DFT results

r2SCAN meta-GGA predicts that trigonal GaAl5As6 (space group P3m1) has a unit-cell edge length a of 4.014 Å and a lattice parameter c of 19.65 Å.
GGA-PBEsol gives a neutral vacancy on the Ag sublattice in rhombohedral LiAgCl2 (space group R-3m) (28-atom cell) a mean outward displacement of first-shell atoms from the defect site of 0.063 Å and a displacement d_max of the most displaced host atom of 0.135 Å.
GGA-PBE predicts that a monoclinic YNbO4(001) slab (space group P2/c) (5.3 Å film) has an electron affinity of 3.23 eV.
rev-vdW-DF2 gives a sheet of SnGeSe2 (space group P21/m) (1 layer) an electron affinity of 4.13 eV.
r²SCAN+rVV10 predicts that a sheet of Sb3InGa2Se6Te3 (remark: doubtful) has an electron affinity of 4.19 eV.
DFT-LDA gives a neutral vacancy on the Te sublattice (site 1 of 6) in triclinic CdZn5Te6 (space group P1) (24-atom cell) a computed largest Eg near the Fermi energy of 1.042 eV and a computed occupied-unoccupied gap of 1.042 eV.
GGA-PBE predicts that a tetragonal MnNi2(110) slab (space group I4/mmm) (5.6 Å film) has an average distance from each atom to its closest neighbor of 2.460 Å, a slab thickness between the outermost nuclei of 4.123 Å and a closest atom–atom distance of 2.428 Å.
rev-vdW-DF2 predicts that a neutral Ta vacancy in Ta6CN2 (space group P312) (27-atom cell) has a density of electronic states g(E) within roughly 0.4 eV on either side of the Fermi level of 0.373 states/eV per atom.
GGA-PBEsol predicts that the (010) surface of SrCaCd4Sb4 (space group C2/m) (4.7 Å film) has a specific surface energy of 0.50 J m⁻².
GGA-PBE predicts that an orthorhombic Ti2IrCo2Al(010) slab (space group Amm2) (7.5 Å film) has a work function φ of 3.96 eV.
PBE+D3(BJ) predicts that a neutral vacancy on the In sublattice in tetragonal Cu2InGaTe4 (space group I-4) (32-atom cell, from the pure elements) (remark: doubtful: it includes the strain energy of another functional's geometry) has a formation energy E_f of 1.64 eV.
GGA-PBE predicts that a Sr dopant on a K site in tetragonal ordered K0.4Na0.6Br (space group I4/mmm) (1 in 10) (remark: doubtful: it includes the strain energy of another functional's geometry) has a ΔE_sub of 0.77 eV.
DFT-LDA predicts that a Ta dopant on a Ti site in tetragonal TiAu4 (space group I4/m) (25% Ta) has a unit-cell edge length a of 6.387 Å, a lattice parameter c of 3.992 Å, a mean dopant–neighbour distance over the 12 closest atoms of 2.836 Å and an atomic volume change ΔΩ/Ω0 of 0.668 %.
GGA-PBEsol predicts that a Sb dopant on a Si site in cubic Cs2SiF6 (space group Fm-3m) (1 in 4) has a M_tot per cell of 1 Bohr magnetons and a largest local spin magnetic moment μ_spin of 0.156 Bohr magnetons.
GGA-PBEsol gives orthorhombic FeCoNiPt (space group Imm2) a magnetic moment of 1.33 Bohr magnetons per atom. Experimentally, FeCoNiPt (alloy, Fm-3m) has a saturation moment per atom of 1.452 μB (50 K, isothermal magnetization).
revPBE predicts that a neutral Te-on-Ag antisite defect in tetragonal KAgTe (space group P4/nmm) (24-atom cell, from the pure elements) (remark: doubtful: it includes the strain energy of another functional's geometry) has a formation energy E_f of 2.07 eV.
HSE06 hybrid DFT predicts that a 9R-ZnS(11-20) slab (7.5 Å film) has a computed energy gap of 4.02 eV. Experiment gives bulk ZnS (phase not stated) a band gap of 3.68 eV (300 K, direct).
r2SCAN meta-GGA predicts that an orthorhombic TiCoSi(100) slab (space group Pnma) (12.2 Å film) has a work function φ of 4.89 eV.
PET-OMat-S (machine-learned potential) predicts that a hexagonal TiWGe(10-10) slab (space group P-62m) (18.2 Å film) has a specific surface energy of 2.10 J m⁻².
MACE-MPA-0 (machine-learned potential) predicts that a neutral vacancy on the As sublattice in tetragonal NaMnAs (space group P4/nmm) (24-atom cell, from the pure elements) has a formation energy E_f of 2.89 eV.
DFT-LDA gives a neutral vacancy on the S sublattice in a sheet of WS2 (under +1.2% of biaxial strain in its plane, 36-atom cell, W-rich) (remark: doubtful: it includes the strain energy of another functional's geometry) a formation energy E_f of 2.03 eV.
GGA-PBEsol predicts that Pt3PdGe2Si2 (space group Pm) has a density of electronic states g(E) within roughly 0.4 eV on either side of the Fermi level of 0.269 states/eV per atom.
HSEsol predicts that a tetragonal AgInSe2(110) slab (6.4 Å film) has an IP of 6.35 eV.
GGA-PBE gives cubic ordered K2Se0.25S0.75 (space group Pm-3m) an average volume per atom of 35.7 Å^3/atom.
WC predicts that rhombohedral LiCo3Fe3Si4 (space group R3m) (remark: doubtful: it includes the strain energy of another functional's geometry) has a ΔEf of -0.43 eV per atom.
PBE+D3(BJ) gives V substituting for Mo in WMoS4 (space group P-3m1) (1 in 8) a unit-cell edge length a of 3.155 Å, a lattice parameter c of 24.00 Å, a mean dopant–neighbour distance over the 6 closest atoms of 2.343 Å and an atomic volume change ΔΩ/Ω0 of -0.617 %.
GGA-PBEsol gives wurtzite GaP (space group P63mc) an average volume per atom of 20.1 Å^3/atom. Measurements on GaP (F-43m) find a volume of 20.24 Å³/atom (diffraction).
GGA-PBE gives a (001) film of MgSiO3 (about 7 Å thick) a unit-cell edge length a of 4.978 Å, a lattice constant b of 6.976 Å, an average distance from each atom to its closest neighbor of 1.822 Å and a distance between the outermost atomic planes of 6.546 Å.
PBE+D3(BJ) gives zinc-blende GaAs (space group F-43m) a longitudinal wave speed cL in a polycrystal of 4.829 km/s, a shear sound speed (polycrystalline) of 2.794 km/s and a Debye temperature (elastic) of 324.0 K. In experiments on it, the longitudinal speed of sound is 5.2 km/s (293 K), the transverse speed of sound is 3.35 km/s (single crystal, 300 K, piezoelectrically active shear mode) and the Debye temperature is 344 K (zincblende, 300 K).
PET-OMat-S (machine-learned potential) gives a cubic CoCuAl(110) slab (space group F-43m) (7.7 Å film) a specific surface energy of 0.65 J m⁻².
GGA-PBEsol predicts that a neutral S vacancy (4-fold site) in CdBiS2Br (space group C2/m) (30-atom cell) has a computed largest Eg near the Fermi energy of 0.986 eV and a computed occupied-unoccupied gap of 0.986 eV.
GGA-PBEsol predicts that tetragonal NaLi2TlTe3 (space group P4/mmm) has a Hill shear modulus of 8.67 GPa, a polycrystalline Young's modulus (Hill) of 23.65 GPa and a highest phonon frequency at q = 0 for the cell used in the calculation of 230.3 cm^-1.